Simulation summary

Sn<sub>3</sub>GeSSe<sub>7</sub> in Pm, no. 6 by PBE+D3(BJ) => volume 24 Å³ per atom
NiAs-type chromium antimonide, (10-10) slab, 10.3 Å film by WC => calculated E<sub>gap</sub> 0.0 eV [measured: bulk CrSb (P63/mmc): band gap 0 eV (metallic, no gap)]
niobium(V) oxide (Nb<sub>2</sub>O<sub>5</sub>) in Pmmn, no. 59 by DFT-LDA (remark: doubtful: it includes the strain energy of another functional's geometry) => formation energy per atom -3.0 eV per atom [measured: Nb2O5 (phase not stated): formation enthalpy -1898.7 kJ/mol]
Se in P3121, neutral Se vacancy, 27-atom cell by hybrid DFT (HSE06) => calculated widest gap in the density of states around E<sub>F</sub> 0.562 eV, calculated occupied-unoccupied gap 0.000 eV, net spin magnetisation per cell 0.000 μ_B, maximum local spin moment 0.000 μ_B [measured: undoped Se (P3121): band gap 1.8 eV (0 K)]
fcc silver, (001) slab, 10.4 Å film by DFT (PBE) => workfunction 4.2 eV [measured: work function 4.64 eV (fcc, single crystal, (001) face)]
B1 yttrium nitride, (001) slab, 14.7 Å film by DFT (r2SCAN) (remark: doubtful: it includes the strain energy of another functional's geometry) => surface energy per unit area 1.1 J m-2
magnesium metasilicate (MgSiO<sub>3</sub>), slab model of the (001) surface, about 7 Å thick, with Se for the outermost O by HSE06@PBE => calculated minimum direct band gap 2.053 eV
1T-niobium diselenide, two-dimensional (2D) nanosheet, 3 layers by PBE+D3(BJ) => workfunction 5.0 eV [measured: NbSe2 (P63/mmc): work function 5.9 eV]
fcc ruthenium by PBEsol+D3(BJ)-ATM => electronic DOS in a window of about ±0.4 eV centered on the Fermi energy 1.035 states/eV per atom, G<sub>VRH</sub> 215.0 GPa, VRH-averaged elastic modulus E 537.6 GPa, elastic stiffness c11 542.5 GPa, elastic stiffness c12 267.2 GPa, elastic stiffness c44 289.9 GPa [measured: Ru (P63/mmc): shear modulus 172.6 GPa; Ru (cph, P63/mmc): Young's modulus 417 GPa]
ScGaO3 in C2/m, (001) surface, 5.9 Å film by DFT (PBE) => ⟨d<sub>NN</sub>⟩ 1.882 Å, separation of the film's two opposite outermost atomic planes 4.604 Å, smallest interatomic separation 1.808 Å
SnSi<sub>2</sub>Ge<sub>3</sub> in P3m1, no. 156, neutral silicon-on-germanium antisite (next to 1 Si and 3 Sn), 24-atom cell, from the pure elements by MACE-MPA-0 (machine-learned potential) => formation enthalpy 0.0 eV
TaWSe<sub>4</sub> in P-6m2, no. 187, antimony on the selenium site (next to 3 W), under +0.5% of biaxial strain in the (0001) plane, 1 in 16 by DFT (PBE) (remark: doubtful: it includes the strain energy of another functional's geometry) => ΔE<sub>sub</sub> 2.2 eV
Fe<sub>2</sub>CoAl in P4/mmm, no. 123, (110) slab, 3.8 Å film by DFT (PBE) (remark: doubtful: it includes the strain energy of another functional's geometry) => surface energy per unit area 2.1 J m-2
WMoS3Te in Pmn21, sheet, 1 layer by vdW-DF2 (remark: doubtful: it includes the strain energy of another functional's geometry) => formation energy per atom -0.5 eV per atom
CoNi<sub>2</sub>Al<sub>3</sub> in P4/mmm, no. 123, (110) slab, 8.0 Å film by DFT (PBEsol) => ⟨d<sub>NN</sub>⟩ 2.424 Å, separation of the film's two opposite outermost atomic planes 6.194 Å, smallest interatomic separation 2.380 Å
vacancy-ordered double perovskite cesium tin(IV) chloride, (111) slab, 18.6 Å film by DFT-LDA => valence band maximum below the vacuum level 6.8 eV
L12 Ni3Fe in Pm-3m, neutral Ni vacancy, 32-atom cell, Fe-rich by MACE-MPA-0 (machine-learned potential) => formation enthalpy 1.7 eV
aluminum (Al), slab model of the (110) surface, about 10 Å thick, with Co for the outermost Al by DFT (PBEsol) => electronic DOS in a window of about ±0.2 eV centered on the Fermi energy 0.630 states/eV per atom
wolframite-type magnesium tungstate by DFT (PBE) => volume 11 Å³ per atom [measured: volume 10.98 Å³/atom (diffraction)]
In<sub>2</sub>Ga<sub>2</sub>As<sub>3</sub>Sb in R3m, no. 160 by MACE-MPA-0 (machine-learned potential) => elastic stiffness c44 20.44 GPa
CdHgTe<sub>2</sub> in R3m, no. 160 by Stillinger-Weber (force field) => volume 34 Å³ per atom
hafnia (HfO<sub>2</sub>) in P4<sub>2</sub>/nmc, no. 137, (100) slab, 7.1 Å film by PBE0@PBE => valence band maximum below the vacuum level 7.3 eV
Ta<sub>5</sub>NbC<sub>6</sub> in C2/m, no. 12, (010) slab, 14.3 Å film by DFT (PBE) => ⟨d<sub>NN</sub>⟩ 2.187 Å, separation of the film's two opposite outermost atomic planes 12.70 Å, smallest interatomic separation 2.096 Å
As2Se3 in C2/m, sheet, 1 layer by r2SCAN+rVV10 => E<sub>vac</sub> − E<sub>CBM</sub> 4.3 eV